Crystal  Symmetry  System  Functional  Result  experimental value
Mn₂AlSi  P4/mmm  -  LDA+SOC  magnetic moment 0.59 Bohr magnetons per atom  -
BaAgSO  Pmmm  -  HSEsol  calculated VBM–CBM gap 0.00 eV  -
Na₂TaNbO₆  Imm2  -  GGA-PBEsol  ΔH_f -2.61 eV/atom  -
YSc2GaN  P4/mmm  -  r²SCAN  ρ_0λ along c 20.50 10⁻¹⁶ Ω m²  -
La4Pd3O8  I4/mmm  +1.6% biaxial strain in the (001) plane, other dimensions held  MACE-MPA-0 (machine-learned potential)  lowest Γ-point phonon frequency excluding acoustic modes (imaginary reported as negative) -70.73 cm-1  -
L12 Ni₃Fe  Pm3̄m  -2% axial strain in the [110] direction  DFT-LDA  volume per atom 10.2 Å3/atom  unstrained Ni3Fe (Pm-3m): volume 11.14 Å³/atom (diffraction)
AgCdScSe₃  Cm  -  DFT-LDA  volume per atom 26.5 Å3/atom  -
LaInAlSn  Pmmm  -  GGA-PBEsol  G_H 33.03 GPa; VRH-averaged elastic modulus E 84.47 GPa; intraband plasma frequency ω_p (isotropic average) 6.474 eV; orientation-averaged ρλ product 10.68 10⁻¹⁶ Ω m²; Poisson's ratio (Voigt–Reuss–Hill average) 0.279; v_L (polycrystal) 4.003 km s⁻¹  -